strontium germanide (SrGe2) (P-3m1), (11-20)-oriented surface, film thickness 10.3 Å by HSE06 -> computed band gap 0.0 eV
yttrium scandium nitride (YScN2) (P4/mmm) by PW91 (remark: doubtful: the gap is so narrow that the bands may be crossed or inverted) -> computed band gap 0.1 eV
HfSSe (P3m1), free-standing 2D crystal, 2-layer by HSE06 -> computed band gap 1.4 eV
theta-Al2O3 (C2/m), (100) surface, 11.5 Å film by HSE06@PBE -> computed band gap 6.1 eV [experiment: bulk Al2O3 (θ, C2/m): band gap = 7.4 eV]
Ti8CN3 (Cmmm) by LDA -> computed band gap 0.0 eV
Pd2GeSi (Pmc21) by LAK -> computed band gap 0.0 eV
In3P2Sb(100) surface (I-4m2), film thickness 6.5 Å by HSE06+D3(BJ) -> computed band gap 0.7 eV
orthorhombic GeSe, free-standing 2D crystal, 3-layer by HSE06@PBE -> computed band gap 1.4 eV [experiment: GeSe (Pnma): band gap = 1.26 eV (nanostructure, 4 layers, diffuse reflectance)]